Task: estimate the r²SCAN+rVV10 result for TaNbCo (space group No. 127) (m/n superlattice, m = 1, n = 1) (remark: doubtful: it includes the strain energy of another functional's geometry).
Answer: formation enthalpy -0.15 eV per atom

Q: What does HSE06 give for CuNi (space group P-6m2) (1 + 1 superlattice)?
A: The theoretical electronic band gap is 0.00 eV.

Q: What does HSE06 give for Nb2Ir3Ru3 (space group No. 164) (m/n superlattice, m = 2, n = 2)?
A: The theoretical electronic band gap is 0.00 eV.

Task: estimate the r2SCAN result for Mg4NiPdAl2 (space group P-6m2) (3 + 3 superlattice).
Answer: formation enthalpy -0.36 eV per atom

Task: estimate the HSE06 result for CsSrSb (space group No. 129).
Answer: volume per atom 48.4 Å^3/atom

Task: estimate the WC result for tetragonal SiS2 (space group I-42d).
Answer: volume per atom 21.7 Å^3/atom
When it is measured, the volume is 21.34 Å³/atom (diffraction).

Q: What does HSE06+BSE give for Rb2CuAuC4 (space group No. 123) (m/n superlattice, m = 2, n = 2) (remark: doubtful: differences from other cells or methods may come from unequal k-meshes, smearings or other settings)?
A: The median energy of optical transitions is 3.758 eV.

Task: estimate the PBEsol result for PtPdCo3 (space group Imm2).
Answer: density of states N(E) averaged over approximately E_F ± 0.4 eV 1.029 states/eV per atom, spin polarisation near the Fermi level -55.76 % and max. atomic spin moment m_s 1.875 Bohr magnetons